Calculated properties

LaIrO$_3$ (Pnma, orthorhombic) by r²SCAN → lattice contribution to the thermal conductivity along a at room temperature (Boltzmann transport, r2SCAN functional) 7.50 W/mK, lattice thermal conductivity along the b axis at room temperature (BTE, r2SCAN) 6.00 W/mK, phonon thermal conductivity along the c axis at room temperature from r2SCAN Boltzmann transport calculations 6.44 W/mK, thermal-conductivity-weighted median phonon mean free path at room temperature from r2SCAN BTE calculations 25.9 nm, average LTC at room temperature excluding isotope scattering, from r2SCAN Boltzmann transport calculations 6.68 W/mK, 4ph scattering rate Γ$_{4ph}$ normalised by the total rate for heat-carrying modes at room temperature (BTE with r2SCAN force constants) 5.7 %
GeSeS (I2$_1$2$_1$2$_1$, orthorhombic), temperature: 300 by r²SCAN → phonon thermal conductivity along the c axis at room temperature from r2SCAN Boltzmann transport calculations 5.74 W/mK, κ$_L$(isotopically pure)/κ$_L$(natural) − 1 (r2SCAN, 300 K) 3.3 %
Hg$_5$O$_4$Br$_2$ (Ibam, orthorhombic) by Meep, on r²SCAN with the gap of HSE06 → WGP extinction ratio at 248 nm 17.1 dB, optical transmission through the wire-grid polarizer (WGP) at 248 nm 57 %
Ho4RhTl (F-43m) by r²SCAN → mass density 10.36 g cm⁻³, formation energy with respect to competing phases -11 meV/atom, DOS at the Fermi level 0.45 per eV per atom
indium(II) telluride (P6$_3$/mmc, hexagonal) by r²SCAN+rVV10 → bulk modulus K 23 GPa [measured: InTe (I4/mcm): bulk modulus = 28.7 GPa (high-pressure diffraction)]
neodymium manganite (Pnma, orthorhombic) by r²SCAN+U → shear modulus 69 GPa, E-modulus 179 GPa
HfGeTe4 (Cmc21) by Boltzmann equation in r²SCAN+rVV10 (remark: relaxed again to a volume 9% larger than its try's) → r2SCAN BTE coherent share of κ$_{lat}$ at room temperature 1.48 %, κ$_L$,max/κ$_L$,min at room temperature (r2SCAN, BTE) 6.65, worst-direction phonon thermal conductivity k$_{ph}$ at room temperature (Boltzmann transport, r2SCAN) 0.96 W/mK, mean phonon Γ/ω at room temperature (r2SCAN BTE) 1.24 %, directionally averaged lattice thermal conductivity κ$_L$ at room temperature from the r2SCAN phonon BTE 3.27 W/mK
potassium nitrite (Cm, monoclinic) by BSE on r²SCAN → N K-edge linear dichroism 21.92 Mb, Bethe-Salpeter exciton binding energy E$_b$ of the first N 1s absorption peak 7.8 eV
Sc5SiS4 (I4/m) by r²SCAN, from the optical spectrum → intraband plasma frequency 4.79 eV
CaB$_2$C$_2$ (I4/mcm, tetragonal) by HSE06 → calculated VBM–CBM gap 1.01 eV
CaTm$_3$Mn$_4$Si$_4$ (P4mm, tetragonal) by r²SCAN → shear modulus 59 GPa, E-modulus 143 GPa
(310)-oriented Sr$_2$Rh$_7$P$_6$ surface (P-42$_1$m, tetragonal) by r²SCAN → vacuum work function 4.26 eV
In$_2$Se$_5$ (C2/m, monoclinic) by HSE06 with spin-orbit coupling → difference between the direct and fundamental band gaps (HSE06+SOC) 0.22 eV, E$_g$(HSE06) − E$_g$(HSE06+SOC) 0.03 eV
Zn$_4$TeS$_3$ (P-43m, cubic) by HSE06 → calculated VBM–CBM gap 2.27 eV
(123)-oriented Cd$_2$SiTe$_4$ surface (I-4, tetragonal) by r²SCAN+rVV10 → surface energy σ 0.51 J/m^2
bismuth nickel manganese oxide (C2/c, monoclinic) by r²SCAN+U, with PBEsol+U's ε∞ → static dielectric constant 48.0
samarium stannate (Fd-3m, cubic) by r²SCAN → shear modulus 99 GPa, E-modulus 251 GPa
Mo$_5$As$_4$ (I4/m, tetragonal) by r²SCAN → electrical resistivity of a square nanowire 8 nm wide at room temperature (r2SCAN, with any SOC correction) 30.8 micro-ohm cm, electron transport relaxation time τ$_{tr}$ at room temperature (Drude model, r2SCAN, incl. any SOC correction) 9.4 fs, Ziman resistivity ρ$_e$-ph at T = 77 K (r²SCAN plus SOC correction, if any) 6.14 micro-ohm cm, plasma energy ħω_p (r2SCAN) 3.36 eV, phonon-limited TCR at room temperature (r2SCAN, including any SOC correction) 0.372 % per K, resistivity anisotropy ρ$_{max}$/ρ$_{min}$ (r2SCAN, with any spin-orbit correction) 3.39
CaNi$_2$Sn (P6$_3$/mmc, hexagonal) by r²SCAN → net spin moment 0.00 μ_B/atom
Ba$_2$Co(SO$_3$)$_3$ (P-1, triclinic) by r²SCAN+U → net spin moment 0.00 μ_B/atom
strontium zirconium selenide (Pnma, orthorhombic) by AMSET without the carriers' screening of phonons (r²SCAN's bands fitted to HSE06's, with spin-orbit coupling) → μ$_h$ (AMSET, 900 K) 8 cm2/V·s, p-type PF_max (AMSET, 900 K) 3.6 μW/(cm K²), AMSET-predicted Seebeck coefficient α at n$_h$ = 10¹⁹ cm⁻³ and T = 900 K 328 μV K⁻¹, dimensionless figure of merit at 900 K, optimized over hole concentration, for an assumed phonon thermal conductivity 0.26, μ$_h$ (AMSET, 900 K, second-best axis) 10 cm2/V·s, polar optical phonon scattering rate of holes in the pure crystal at 900 K 381.9 per ps
(112)-oriented CoNiSi$_4$ surface (P4/mmm, tetragonal), no spin by r²SCAN → vacuum work function 5.04 eV
Hf$_2$Zn (I4/mmm, tetragonal) by anisotropic Eliashberg theory in r²SCAN → anisotropic Migdal–Eliashberg critical temperature T$_c$ calculated with r²SCAN 0.6 K
Ti$_2$CdC (P6$_3$/mmc, hexagonal), wavelength: 555, thickness: 200 by PBEsol, from the optical spectrum → intraband plasma frequency 4.07 eV
Ba$_3$OsN$_3$ (P6$_3$/m, hexagonal) by r²SCAN → shear modulus 29 GPa, E-modulus 74 GPa
LaRhIn2 (Cmcm) by r²SCAN+rVV10 → hyperbolic window width ΔE 0.00 eV, CIE 1976 a,b chroma 0.0, lightness index L* 77, a* (+ red, − green) 0.00, colour coordinate b* 0.0, minimum plasma frequency over polarization directions 3.65 eV
Ho2MgGeO6 (P21/c) by r²SCAN → E$_f$ -3.18 eV atom⁻¹
La4Si2I3 (P-3m1) by r²SCAN → λ⟨ω²⟩ 76.9 meV², Allen-Dynes logarithmic average frequency ω$_{ln}$ calculated with the r2SCAN functional 11.8 meV
NaMn(CO$_3$)$_2$ (P-1, triclinic) by r²SCAN+U → atomic volume 10.4 Å^3/atom
AcBi (Fm-3m, cubic), temperature: 300 by r²SCAN → 4ph scattering rate Γ$_{4ph}$ normalised by the total rate for heat-carrying modes at room temperature (BTE with r2SCAN force constants) 22.0 %, thermal-conductivity-weighted median phonon mean free path at room temperature from r2SCAN BTE calculations 54.3 nm
ZnTi$_3$N$_2$ (P6$_3$/mmc, hexagonal) by r²SCAN with the coupling to phonons → r2SCAN electronic specific heat coefficient γ, including any spin-orbit correction 6.95 mJ/(mol K²)
Rb$_3$BS$_3$ (P2$_1$/c, monoclinic) by Boltzmann equation in r²SCAN → r2SCAN BTE coherent share of κ$_{lat}$ at room temperature 42.01 %, κ$_L$,max/κ$_L$,min at room temperature (r2SCAN, BTE) 1.45, worst-direction phonon thermal conductivity k$_{ph}$ at room temperature (Boltzmann transport, r2SCAN) 0.38 W/mK, mean phonon Γ/ω at room temperature (r2SCAN BTE) 6.82 %, lattice thermal conductivity (κ$_{xx}$ + κ$_{yy}$ + κ$_{zz}$)/3 at room temperature in r2SCAN 0.46 W/mK